Ca2MgTe3 [Immm] by r2SCAN -> formation energy per atom -1.6 eV/atom
Rh [Fm-3m] by PBEsol -> cell volume per atom 13 Å³/atom; vs experiment: volume 13.75 Å³/atom (diffraction)
MoAu5 [P-62m] by r2SCAN -> D_calc 17.38 g/cm^3, mean nearest-neighbour distance 2.809 Å, unit-cell parameter a 4.948 Å, unit-cell edge length c 4.869 Å, mean Au-site bond distance (CN = 12) 2.902 Å
RuNi3Al4 [P4/mmm] by SevenNet-0 (machine-learned potential) -> lowest zone-center optical phonon frequency (negative if imaginary) 95.59 cm⁻¹
SrGa2AsPO7 [R3] by SevenNet-0+D3(BJ) (machine-learned potential) -> formation energy per atom -2.0 eV/atom
Co3Ni4 [R3] by PBEsol -> formation energy per atom 0.0 eV/atom
WIr2Co [Ama2] by HSE12s -> theoretical energy band gap 0.0 eV
MgTl2CdF6 [P4/mmm], at 6 GPa by HSE06 -> theoretical min. direct gap 5.101 eV, hole effective mass (harmonic mean over directions) 1.579 m0
BaCrSe3 [Pm-3m] by r2SCAN (remark: not the ground state) -> lowest zone-center optical phonon frequency (negative if imaginary) -100.4 cm⁻¹
brannerite-type ZnV2O6, -2% uniaxial strain along [001] by r2SCAN -> largest O–ligand distance in the first coordination shell 1.849 Å, mean transverse strain ε_trans 0.329 %
Y12InSn3 [P4/mmm] by optB88-vdW (remark: doubtful: it includes the strain energy of another functional's geometry) -> formation energy per atom -0.4 eV/atom
V6O [P-31m] by PBEsol+DMFT -> largest long-lived d-shell local moment in the paramagnetic state 0.334 μ_B, maximum instantaneous local moment of a d shell 1.937 μ_B, m*/m_band 1.416
Sb2Se3 [R-3c] by PBE0 -> theoretical energy band gap 1.3 eV; vs experiment: Sb2Se3 (orthorhombic, Pnma): band gap 1.2 eV (0 K, approximate)
ScTi2VO6 [R3], R3 order with 100% unlike pairs by PBEsol -> density of states within about 0.4 eV of the Fermi energy 0.470 states/eV per atom, spin polarization near EF -8.69 %, maximum site-projected spin moment 1.874 μ_B
WNb2Mo4 [R3m] by HSE06 -> density of states within about 0.2 eV of the Fermi energy 0.637 states/eV per atom
ZrCu4Mg [F-43m] by SCAN (remark: doubtful: it includes the strain energy of another functional's geometry) -> formation energy per atom -0.2 eV/atom
FeNi2B [Pnma], +0.5% biaxial strain in the (001) plane by r2SCAN -> density of states within about 0.4 eV of the Fermi energy 0.590 states/eV per atom, spin polarization near EF -42.81 %, maximum site-projected spin moment 2.782 μ_B
ordered In0.2Al0.8N [Imm2] by N12 (remark: doubtful) -> hole effective mass (harmonic mean over directions) 1.158 m0
Y2BiTe [Fd-3m] by r2SCAN -> formation energy per atom -1.4 eV/atom
Cu3Al2Sn [Amm2], on the lattice of Cu3In2Sn by BEEF-vdW -> density of states within about 0.2 eV of the Fermi energy 0.376 states/eV per atom
ordered SrSe0.25Te0.75 [Cmmm], +2.4% uniaxial strain along [100], other dimensions held by r2SCAN -> hole effective mass (harmonic mean over directions) 0.431 m0, E_strain 3.935 meV/atom, longitudinal stress in uniaxial tension (+) or compression (−) 1.509 GPa
CdAu2Ga [P63/mmc] by LDA (VWN) -> density of states within about 0.2 eV of the Fermi energy 0.204 states/eV per atom
Sr3Au2Sn3Pb [P1], Cm order with 67% unlike pairs by PET-OMAD-S (machine-learned potential) -> cell volume per atom 28 Å³/atom
Sr4Bi2S [I4/mmm] by r2SCAN -> polycrystalline shear wave velocity 2.028 km/s, Debye temperature from elastic constants 199.3 K
K4CdAsP [R3m] by PET-OMat-S (machine-learned potential) -> elastic stiffness c44 4.72 GPa, ν (Hill average) 0.295, isotropic aggregate VP 3.277 km/s, polycrystalline shear wave velocity 1.766 km/s, Debye temperature from elastic constants 174.3 K
Ba2CuAs2 [Cmc21] by PET-OMat-S (machine-learned potential) -> cell volume per atom 32 Å³/atom
Sr2CaCl6 [Immm] by r2SCAN+D3(BJ) -> formation energy per atom -2.9 eV/atom
Fe2Ni9Pb [P4/mmm] by PBEsol -> density of states within about 0.4 eV of the Fermi energy 0.832 states/eV per atom, spin polarization near EF -42.19 %, maximum site-projected spin moment 2.850 μ_B, MCA energy (positive for easy-axis anisotropy) 0.007 meV/atom, magnetocrystalline anisotropy energy density (positive for an easy axis) 0.101 MJ/m³, μ_orb of the most magnetic element 0.052 μ_B
orthorhombic CrB, +4.5% shear strain between [001] and [010] by PBEsol+DMFT -> largest long-lived d-shell local moment in the paramagnetic state 0.211 μ_B, maximum instantaneous local moment of a d shell 1.869 μ_B, m*/m_band 1.258
YNbSe4 [C2/c] by r2SCAN -> shortest bond length from Se to its first coordination sphere 2.443 Å, largest Se–ligand distance in the first coordination shell 3.021 Å
V5CrRu4 [P4/mmm] by r2SCAN -> elastic stiffness c33 409.6 GPa, elastic stiffness c44 100.1 GPa, ν (Hill average) 0.327, isotropic aggregate VP 6.703 km/s, polycrystalline shear wave velocity 3.400 km/s, Debye temperature from elastic constants 481.7 K
Ta3AgAu [Cm] by TM -> theoretical energy band gap 0.0 eV